Task: estimate the MACE-MPA-0 (machine-learned potential) result for ZrGeO$_{4}$ (space group R$\bar{3}$m, rhombohedral).
Answer: single-crystal elastic constant C44 167.0 GPa, isotropic Poisson ratio (VRH) 0.349, aggregate compressional wave velocity V$_{P}$ 7.113 km s⁻¹, transverse wave speed c$_{T}$ in a polycrystalline solid 3.429 km s⁻¹ and θ$_{D}$ from the mean sound velocity 525.6 K

Task: estimate the DFT-PBEsol result for Sr$_{2}$TiRuO$_{6}$ (space group Fm$\bar{3}$m, cubic).
Answer: lowest Γ-point phonon frequency excluding acoustic modes (imaginary reported as negative) -74.43 cm^-1

Task: estimate the PET-OMat-S (machine-learned potential) result for VNi$_{5}$ (space group C2/m, monoclinic).
Answer: shear modulus (VRH average) 91.71 GPa, VRH Young's modulus 238.8 GPa, isotropic Poisson ratio (VRH) 0.302, aggregate compressional wave velocity V$_{P}$ 6.110 km s⁻¹, transverse wave speed c$_{T}$ in a polycrystalline solid 3.256 km s⁻¹ and θ$_{D}$ from the mean sound velocity 486.7 K

Q: What does DFT-PBEsol give for PuIn$_{2}$ (space group Cmmm, orthorhombic) (remark: not the ground state; doubtful)?
A: The E$_{form}$ is -0.30 eV atom⁻¹.

Task: estimate the r2SCAN+rVV10 result for TiAs$_{2}$O$_{6}$F$_{2}$ (space group P$\bar{3}$m1, trigonal) (cell parameters taken from TiP$_{2}$O$_{6}$F$_{2}$).
Answer: computed direct band gap 3.133 eV

Task: estimate the DFT-PBEsol result for Ca$_{2}$Cu$_{3}$AlSn$_{4}$ (space group P$\bar{4}$m2, tetragonal).
Answer: average volume per atom 21.1 A^3/atom

Q: What does r2SCAN+SOC give for Li$_{3}$In (space group I4/mmm, tetragonal)?
A: The average volume per atom is 18.3 A^3/atom.

Task: estimate the vdW-DF3-opt2 result for BaPdS$_{2}$O (space group Cmcm, orthorhombic).
Answer: D(E) averaged from about 0.2 eV below to about 0.2 eV above E$_{F}$ 0.488 states/eV per atom

Task: estimate the DFT-PBEsol result for FeCoB$_{2}$ (space group P2$_{1}$/m, monoclinic) (P21/m-type order, 60% pairs of dissimilar atoms).
Answer: D(E) averaged from about 0.4 eV below to about 0.4 eV above E$_{F}$ 0.705 states/eV per atom, spin polarization near E$_{F}$ -31.35 %, largest local spin magnetic moment μ$_{spin}$ 0.662 μB and E − E(Amm2 ordering) 8.389 meV per atom

Q: What does DFT (r2SCAN) give for Ta5Mo3N8 (space group Amm2)?
A: The B$_{0}$ is 359 GPa.

Task: estimate the PET-OMat-S (machine-learned potential) result for MoIrCu$_{2}$Al$_{2}$ (space group Fmm2, orthorhombic).
Answer: average volume per atom 14.1 A^3/atom

Task: estimate the DFT (LDA) result for IrPdGe (space group P4/nmm, tetragonal) (biaxially strained by -1% in the (100) plane).
Answer: D(E) averaged from about 0.2 eV below to about 0.2 eV above E$_{F}$ 0.683 states/eV per atom

Task: estimate the MACE-MPA-0 (machine-learned potential) result for Cr$_{3}$Ge (space group Fm$\bar{3}$m, cubic).
Answer: average volume per atom 12.2 A^3/atom

Task: estimate the OFR2 result for LiCuVF$_{6}$ (space group P312, trigonal).
Answer: D(E) averaged from about 0.2 eV below to about 0.2 eV above E$_{F}$ 0.386 states/eV per atom, spin polarization near E$_{F}$ 100 % and largest local spin magnetic moment μ$_{spin}$ 1.499 μB

Q: What does DFT (r2SCAN) give for In$_{6}$S$_{7}$ (space group P2$_{1}$/m, monoclinic) (-2.25% biaxial strain parallel to (010), zero out-of-plane strain)?
A: The computed band gap is 0.21 eV.
Experimentally, unstrained In6S7 (P21/m) has a band gap of 0.64 eV (single crystal, electrical conductivity and Hall coefficient against temperature).

Q: What does DFT (r2SCAN) give for ScCuS2O8 (space group C2/m)?
A: The E$_{onset}$ (α = 10 μm⁻¹) is 5.461 eV, the optical reflectivity at a wavelength of 589 nm is 7.324 %, the index of refraction at 589 nm is 1.742, the extinction coefficient κ (λ = 589 nm) is 0.000, the index of refraction at 193 nm is 1.493 and the extinction coefficient κ (λ = 193 nm) is 0.336.

Q: What does SCAN give for YGe2 (space group P6/mmm)?
A: The E$_{form}$ is -0.60 eV atom⁻¹.

Q: What does DFT (LDA) give for SiSe2 (space group Ibam) (-1.5% uniaxial strain along [100])?
A: The m$_{h}$* (harmonic average over directions) is 1.482 m_0.

Q: What does HISS+SOC give for orthorhombic WB?
A: The computed band gap is 0.00 eV.
As measured, it has a band gap of 0 eV (β, orthorhombic Bf CrB-type, metallic, no gap).

Task: estimate the r2SCAN+D3(BJ) result for ordered Ga$_{0.625}$Al$_{0.375}$Se$_{0.625}$S$_{0.375}$ (space group P3m1, trigonal).
Answer: average volume per atom 23.4 A^3/atom

Q: What does hybrid DFT (HSE06) give for Pt$_{6}$Mn$_{5}$Cu (space group C2/m, monoclinic) (remark: not the ground state)?
A: The magnetization M is 1.94 μB/atom.

Q: What does hybrid DFT (HSE06) give for TiTaNiGe5 (space group P4/mmm)?
A: The average volume per atom is 15.4 A^3/atom.

Task: estimate the DFT (r2SCAN) result for Nb6AlGaC2 (space group Amm2) (+1% biaxial strain in the (010) plane).
Answer: longest Nb–X distance (X = first-shell neighbor) 2.203 angstrom and ε$_{⊥}$ (normal to the (010) plane) -1.049 %

Task: estimate the WC result for HgMg3Se3Te (space group P3m1).
Answer: computed band gap 0.45 eV